Computed values

formula & space group & case & expt. & theory & calculated band gap [eV] \\
\hline
Sn2S3Se & Cm & at 3 GPa & - & HSE06@PBE & 1.32 \\
Ruddlesden-Popper Ba₂RuO₄ & - & +2% [100] uniaxial strain & - & LAK & 0.00 \\
BaCd2P2 & P-3m1 & -2.4% biaxial strain in the (0001) plane & unstrained BaCd2P2 (P-3m1): band gap 1.46 eV (powder, photoluminescence) & HSE06@PBE & 1.39 \\
TiSnF8 & - & sheet, +1% biaxial strain in its plane & - & PBEsol & 3.85 \\
hexagonal Nb₃VSe₆ & P6₃22 & - & - & RPBE & 0.00 \\
spinel ZnGa2O4 & Fd-3m & - & - & PBE+D3(BJ) & 2.59 \\
orthorhombic Hf₂SnGeO₈ & Immm & - & - & r²SCAN & 2.69 \\
orthorhombic Zn₄SSe₂Te & Amm2 & - & - & HSE06@PBE & 1.68 \\
trigonal InGaAlN₃ & P3m1 & - & - & PBE & 0.81 \\
orthorhombic TiSn₃O₈ & Immm & - & - & PBE & 1.72 \\
trigonal Ni₂NBr & P3m1 & pressure: 10 GPa & - & revPBE & 0.00 \\
PbI₂ & - & two-dimensional crystal, -1% in-plane biaxial strain & - & PBE0@PBE & 3.96 \\